Calculated properties

[LDA] SbNbO4 in C2/c: calculated lowest direct band-gap energy E_dir = 2.184 eV [lab value: SbNbO4 (Pna21): band gap 3.1 eV (powder)]
[LDA] titanium(IV) sulfide, ultrathin sheet, biaxial strain ε∥ = +2%: calculated lowest direct band-gap energy E_dir = 0.407 eV
[LDA] InSeBr in P3m1: calculated lowest direct band-gap energy E_dir = 1.479 eV
[LMBJ] Cd2SnGeP2Sb2 in C2: calculated lowest direct band-gap energy E_dir = 0.376 eV
[DD-r2SCANH] GaCl3 in P21/c, at 8 GPa: calculated lowest direct band-gap energy E_dir = 5.666 eV
[mBJ] Tl2YBiS4 in P2/m: calculated lowest direct band-gap energy E_dir = 1.881 eV
[HSE06] PbSn2ZnS4 in P2/m, lattice fixed to that of PbSn2ZnSe4: calculated lowest direct band-gap energy E_dir = 0.596 eV
[BEEF-vdW] Pb2CdSnS4 in P4mm, +1.5% biaxial strain in the (001) plane, other dimensions held (remark: doubtful: the gap is so narrow that the bands may be crossed or inverted): calculated lowest direct band-gap energy E_dir = 0.354 eV
[r2SCAN] stibivanite (Sb2VO5) in C2/c, alternating spin-up and spin-down (001) planes: calculated lowest direct band-gap energy E_dir = 1.808 eV
[HSE06] AuSbO2 in P63/mmc (remark: doubtful): calculated lowest direct band-gap energy E_dir = 2.111 eV
[LDA] C2H4N2Te2 in P21/c: calculated lowest direct band-gap energy E_dir = 1.076 eV
[DD-RSH-CAM] ordered Cd0.25Hg0.25Zn0.5Te0.5Se0.5 in P1, lattice fixed to that of MgHgZn2Te2Se2: calculated lowest direct band-gap energy E_dir = 1.556 eV
[evGW0@r2SCAN] tetragonal CaTiO3 in I4/mcm, -0.75% uniaxial strain along [110]: calculated lowest direct band-gap energy E_dir = 4.479 eV [lab value: unstrained CaTiO3 (orthorhombic perovskite, Pnma): smallest direct gap 3.5 eV (Gamma-Gamma, approximate)]
[HSE06+D3] SnBiSe3 in R-3, +1.6% biaxial strain in the (0001) plane: calculated lowest direct band-gap energy E_dir = 0.525 eV, total energy per atom referenced to zero strain = 3.882 meV/atom, avg. in-plane stress (+ = tension) = 1.297 GPa
[HSE06] Cs2KInF4 in Cm: calculated lowest direct band-gap energy E_dir = 4.290 eV
[Hartree-Fock] Bi2SnTeSe4 in P1: calculated lowest direct band-gap energy E_dir = 6.312 eV
[HSEsol] ordered Cd0.125Mg0.875S0.75Se0.25 in P3m1, +3% equibiaxial strain in (0001), other strain components zero: calculated lowest direct band-gap energy E_dir = 3.139 eV
[evGW@r2SCAN] K3Zn2F7 in I4/mmm: calculated lowest direct band-gap energy E_dir = 11.31 eV, optical transition energy (median) = 21.95 eV
[HSE06] thortveitite-type indium disilicate, (010) biaxial strain, ε = -1.5%: calculated lowest direct band-gap energy E_dir = 4.833 eV, total energy per atom referenced to zero strain = 4.818 meV/atom, avg. in-plane stress (+ = tension) = -4.028 GPa
[HSE06+D3] 3R-gallium(II) selenide, +2.4% axial strain along [1-100] at fixed cross-section: calculated lowest direct band-gap energy E_dir = 1.629 eV, total energy per atom referenced to zero strain = 3.735 meV/atom, σ_uniaxial (tensile > 0) = 2.173 GPa [lab value: unstrained GaSe (R3m): band gap 2.1 eV (Photoluminescence)]
[PBEsol+D3(BJ)] SbO2IF8 in P21/c, at 8 gigapascals: calculated lowest direct band-gap energy E_dir = 2.568 eV
[SG4] Cs2NiTeO6 in P-3m1, at 4 gigapascals: calculated lowest direct band-gap energy E_dir = 1.625 eV
[PBE0] tetragonal CHN, at 4 gigapascals: calculated lowest direct band-gap energy E_dir = 8.479 eV
[mBEEF] C3H6CrN2O6 in P21/m: calculated lowest direct band-gap energy E_dir = 1.482 eV
[r2SCAN] ordered In0.6Al0.4P0.6As0.4 in R3m, at 1 gigapascals: calculated lowest direct band-gap energy E_dir = 1.222 eV
[HSE06+D3(BJ)] Sc2CF2 in R-3m, +1.5% shear strain between [11-20] and [0001]: calculated lowest direct band-gap energy E_dir = 2.350 eV
[r2SCAN+D3(BJ)] C4F12O5Sb2 in C2/c, at 4 gigapascals: calculated lowest direct band-gap energy E_dir = 4.860 eV
[PBEsol] CsAgC2 in P42/mmc: calculated lowest direct band-gap energy E_dir = 2.310 eV
[WC] Zn2Sb2O7 in C2/m, +2.4% axial strain along [001] at fixed cross-section: calculated lowest direct band-gap energy E_dir = 1.837 eV
[SCAN] CsPH in P1: calculated lowest direct band-gap energy E_dir = 2.336 eV
[HSE06] ordered Hg0.25Cd0.75S0.875Se0.125 in P3m1, +2% equibiaxial strain in (11-20), other strain components zero: calculated lowest direct band-gap energy E_dir = 1.158 eV, total energy per atom referenced to zero strain = 7.350 meV/atom, avg. in-plane stress (+ = tension) = 2.402 GPa
[GW (G0W0@r2SCAN)] NbSe2Cl2, ultrathin sheet: calculated lowest direct band-gap energy E_dir = 3.043 eV